| crystal | symmetry | experiment | method | V/N [Å^3/atom] |
|---|---|---|---|---|
| Hf2N2O | Cmc21, No. 36 | - | DFT (PBEsol) | 19.9 |
| orthorhombic cobalt monophosphide | - | volume = 11.66 Å³/atom (diffraction) | DFT (r2SCAN) | 11.2 |